Al<sub>2</sub>MgO<sub>4</sub> spinel, uniaxially strained by +0.8% along [110]; PET-MAD-S 1.6 (machine-learned potential); lattice thermal conductivity at room temperature, averaged over x, y and z: 32.16 W m⁻¹ K⁻¹; Tr(κ<sub>L</sub>)/3 at room temperature with zero isotopic mass variance: 32.57 W m⁻¹ K⁻¹; vs experiment: unstrained Al2MgO4 (Fd-3m): thermal conductivity = 15 W/(m K) (ceramic)
AuBaGe<sub>3</sub> [I4mm]; r²SCAN+SOC; atomic volume: 23 Å3/atom
InBaAs [P3m1], lattice fixed to that of BaInSb; r²SCAN0; calculated band-gap energy: 1.7 eV
CaCs<sub>2</sub>Cl<sub>2</sub>I<sub>2</sub> [I4/mmm]; HISS+SOC; calculated band-gap energy: 5.5 eV
ordered NaAlS<sub>1.5</sub>Te<sub>0.5</sub> [C2]; DFT-LDA; formation energy per atom: -1.2 eV/atom
Cs3TlF4 [R3m]; DFT (PBEsol); compression modulus: 21 GPa
AlGa<sub>2</sub>AsSe<sub>3</sub> [Cm]; r2SCAN meta-GGA; atomic volume: 25 Å3/atom
α-V2O5 [Pmmn], +4.5% uniaxial strain along [010]; HSE06 hybrid DFT (remark: doubtful: it relaxed to a cell whose proportions differ from the given one's by over 8%); atomic volume: 14 Å3/atom; vs experiment: unstrained V2O5 (Pmmn): volume = 12.65 Å³/atom (diffraction)
PbZnF<sub>6</sub> [R-3]; HSE06+BSE; binding energy E<sub>b</sub> of the lowest-energy direct exciton: 1.015 eV; n at 589 nm including e–h interaction: 1.733
SnCsH [Ama2]; DFT (PBEsol); ρ: 4.301 g/cm^3; mean NN distance: 2.158 Å; a: 4.794 Å; lattice parameter b: 14.09 Å; c: 5.777 Å; average of the 2 shortest interatomic distances from the Cs site: 2.862 Å
MgCaLi<sub>2</sub>Br<sub>4</sub>Cl<sub>2</sub> [P1], uniaxially strained by +1% along [010]; DFT (PBEsol); E(ε) − E(0): 0.254 meV/atom; uniaxial normal stress (compression negative): 0.338 GPa
ScTlF<sub>6</sub> [R-3], uniaxially strained by +2.4% along [0001]; r2SCAN meta-GGA (remark: without LO-TO splitting); highest phonon wavenumber at q = 0 (without LO–TO splitting): 576 cm^-1
AuAgRu<sub>4</sub>Y<sub>6</sub> [I4/mmm]; r²SCAN+SOC; density of states N(E) averaged over approximately E<sub>F</sub> ± 0.4 eV: 0.489 states/eV per atom; mixing energy relative to Y<sub>3</sub>Ru<sub>2</sub>Au and Y<sub>3</sub>Ru<sub>2</sub>Ag in the P4/mmm structure: -0.852 meV/atom
Nb4GaSiN2 [P-6m2]; HSE12; density of states N(E) averaged over approximately E<sub>F</sub> ± 0.2 eV: 0.344 states/eV per atom
ordered TaSi<sub>0.5</sub>Ge<sub>0.5</sub> [Amm2]; DFT (PBEsol); atomic volume: 16 Å3/atom
TlNi<sub>5</sub> [Cmmm]; r2SCAN meta-GGA (remark: without LO-TO splitting); highest phonon wavenumber at q = 0 (without LO–TO splitting): 252 cm^-1